orthorhombic TaNbN₂ (space group No. 25) (15 GPa) was studied in PBE, where its electronic DOS in a window of about ±0.2 eV centered on the Fermi energy equals 0.069 states/eV per atom.
Within LAK, hexagonal ReB₂ is found to have an electronic DOS in a window of about ±0.2 eV centered on the Fermi energy of 0.200 states/eV per atom.
monoclinic HfTi₃Si₂Ge₂ (space group No. 6) (-3.6% [100] uniaxial strain) was studied in PBE, where its electronic DOS in a window of about ±0.2 eV centered on the Fermi energy equals 0.294 states/eV per atom, its strain energy equals 16.38 meV atom⁻¹ and its σ_uniaxial (tensile > 0) equals -8.966 GPa.
Within LDA, tetragonal Hf₅C₂N₃ (space group No. 139) (-1.2% [001] uniaxial strain) is found to have an electronic DOS in a window of about ±0.2 eV centered on the Fermi energy of 0.229 states/eV per atom.
Within r2SCAN, tetragonal SiAl₇ (space group No. 123) is found to have an electronic DOS in a window of about ±0.2 eV centered on the Fermi energy of 0.379 states/eV per atom.
Within LDA, TaNbC2 (space group R-3m) is found to have an electronic DOS in a window of about ±0.2 eV centered on the Fermi energy of 0.327 states/eV per atom and an average v_F of 7.741 10⁵ m/s.
Pt2Ni2GeSi3 (space group Pm) was studied in PBE, where its electronic DOS in a window of about ±0.2 eV centered on the Fermi energy equals 0.353 states/eV per atom.
BaCrSb2 (space group I4/mmm) (+2.4% uniaxial strain along [100]) was studied in PBE, where its electronic DOS in a window of about ±0.2 eV centered on the Fermi energy equals 0.787 states/eV per atom, its largest on-site spin moment equals 3.295 μ_B, its strain energy equals 2.061 meV atom⁻¹ and its σ_uniaxial (tensile > 0) equals 0.959 GPa.
tetragonal HfNb₄N₅ (space group No. 139) (+1.5% [001] uniaxial strain) was studied in r2SCAN, where its electronic DOS in a window of about ±0.2 eV centered on the Fermi energy equals 0.343 states/eV per atom.
Pd2GeSi (space group P4/mmm) was studied in PBE, where its electronic DOS in a window of about ±0.2 eV centered on the Fermi energy equals 0.481 states/eV per atom and its average v_F equals 6.622 10⁵ m/s.
monoclinic Sb₃AgSn (space group No. 8) was studied in LDA, where its electronic DOS in a window of about ±0.2 eV centered on the Fermi energy equals 0.496 states/eV per atom.
Within r2SCAN, Zr₂CSn MAX phase (space group No. 194) ((0001) biaxial strain, ε_∥ = +1.5%, ε_⊥ = 0) is found to have an electronic DOS in a window of about ±0.2 eV centered on the Fermi energy of 0.371 states/eV per atom, a strain energy of 7.639 meV atom⁻¹ and a mean in-plane stress (negative in compression) of 4.499 GPa.
Within optB88-vdW, rhombohedral CdFeOS (space group No. 160) (-1.5% uniaxial deformation along [0001], cell otherwise fixed) (remark: doubtful: the average over energy may be far from the value at the Fermi level itself, and can even change the other way) is found to have an electronic DOS in a window of about ±0.2 eV centered on the Fermi energy of 0.692 states/eV per atom.
orthorhombic NiGe (space group Pnma) (+3.38% shear strain between [100] and [010]) was studied in PBEsol, where its electronic DOS in a window of about ±0.2 eV centered on the Fermi energy equals 0.278 states/eV per atom, its strain energy equals 5.673 meV atom⁻¹ and its σ_shear equals 4.076 GPa.
SnGe (space group F-43m) was studied in LDA (remark: doubtful), where its electronic DOS in a window of about ±0.2 eV centered on the Fermi energy equals 0.041 states/eV per atom.
Within PBE, tetragonal BaTiSb₂ (space group No. 139) is found to have an electronic DOS in a window of about ±0.2 eV centered on the Fermi energy of 0.928 states/eV per atom.
Within PBEsol, trigonal Pb₃PSb (space group No. 156) (2 GPa) is found to have an electronic DOS in a window of about ±0.2 eV centered on the Fermi energy of 0.294 states/eV per atom.
Within r2SCAN, a sheet of SnSeTe (on the lattice of WSeTe) is found to have an electronic DOS in a window of about ±0.2 eV centered on the Fermi energy of 0.376 states/eV per atom.
Within PBE+D3(BJ), TaWSSe3 (space group P3m1) (+2.25% biaxial strain in the (0001) plane, other dimensions held) is found to have an electronic DOS in a window of about ±0.2 eV centered on the Fermi energy of 0.434 states/eV per atom, a strain energy of 13.70 meV atom⁻¹ and a mean in-plane stress (negative in compression) of 4.920 GPa.
Ba3SrBi2 (space group Immm) (+1.5% biaxial strain in the (010) plane) was studied in PBE, where its electronic DOS in a window of about ±0.2 eV centered on the Fermi energy equals 0.454 states/eV per atom, its strain energy equals 2.804 meV atom⁻¹ and its mean in-plane stress (negative in compression) equals 0.682 GPa.
Within PBEsol, Ni6As2P (space group P-6) (+1.5% biaxial strain in the (0001) plane) (remark: doubtful: the k-mesh, or the interpolation on it, may be too coarse) is found to have an electronic DOS in a window of about ±0.2 eV centered on the Fermi energy of 0.655 states/eV per atom.
Within PBEsol, tetragonal FeGa₂Se₄ (space group No. 121) is found to have an electronic DOS in a window of about ±0.2 eV centered on the Fermi energy of 0.347 states/eV per atom, a degree of spin polarisation around E_F of -99.88 % and a largest on-site spin moment of 3.133 μ_B.
Within LDA, tetragonal WMoO₆ (space group No. 123) (2.5 GPa) (remark: doubtful) is found to have an electronic DOS in a window of about ±0.2 eV centered on the Fermi energy of 0.099 states/eV per atom.
tetragonal PdPb₂ (space group No. 140) was studied in LDA, where its electronic DOS in a window of about ±0.2 eV centered on the Fermi energy equals 0.485 states/eV per atom.
BaZrGe2 (space group Pmn21) (-1% uniaxial strain along [010]) was studied in rSCAN, where its electronic DOS in a window of about ±0.2 eV centered on the Fermi energy equals 0.538 states/eV per atom.
orthorhombic WMoGeSi₃ (space group No. 38) (-2.25% [001] uniaxial strain) was studied in r2SCAN (remark: doubtful), where its electronic DOS in a window of about ±0.2 eV centered on the Fermi energy equals 0.073 states/eV per atom.
Within rev-vdW-DF2, trigonal GaBNP (space group No. 156) (1.5 GPa) is found to have an electronic DOS in a window of about ±0.2 eV centered on the Fermi energy of 0.151 states/eV per atom and an average v_F of 12.04 10⁵ m/s.
Within PBEsol, monoclinic Ti₃IrSi₄ (space group No. 6) (under biaxial strain of +0.8% in the (001) plane) is found to have an electronic DOS in a window of about ±0.2 eV centered on the Fermi energy of 0.553 states/eV per atom, a strain energy of 1.269 meV atom⁻¹ and a mean in-plane stress (negative in compression) of 1.955 GPa.
fcc Ni was studied in PBE, where its electronic DOS in a window of about ±0.2 eV centered on the Fermi energy equals 1.605 states/eV per atom, its average v_F equals 2.928 10⁵ m/s, its degree of spin polarisation around E_F equals -78.96 % and its largest on-site spin moment equals 0.648 μ_B. In experiments on it, the ordered moment is 0.62 μB (for Ni, neutron scattering).
CaAgAs (space group P63/mmc) (on the lattice of SrAgAs) was studied in PBEsol (remark: doubtful), where its electronic DOS in a window of about ±0.2 eV centered on the Fermi energy equals 0.028 states/eV per atom.
Within PBEsol, monoclinic TaVH (space group No. 8) is found to have an electronic DOS in a window of about ±0.2 eV centered on the Fermi energy of 0.614 states/eV per atom and an average v_F of 4.527 10⁵ m/s.
Within LDA, NbCrN2 (space group P4/mmm) is found to have an electronic DOS in a window of about ±0.2 eV centered on the Fermi energy of 0.459 states/eV per atom, an average v_F of 5.861 10⁵ m/s, a degree of spin polarisation around E_F of 0.51 % and a largest on-site spin moment of 1.997 μ_B.